Ca2B8O13(OH)2 (P-1): calculated and measured properties

Volume
- calculated, r2SCAN: 9.75 Å³/atom
- expt.: 9.79 Å³/atom (diffraction)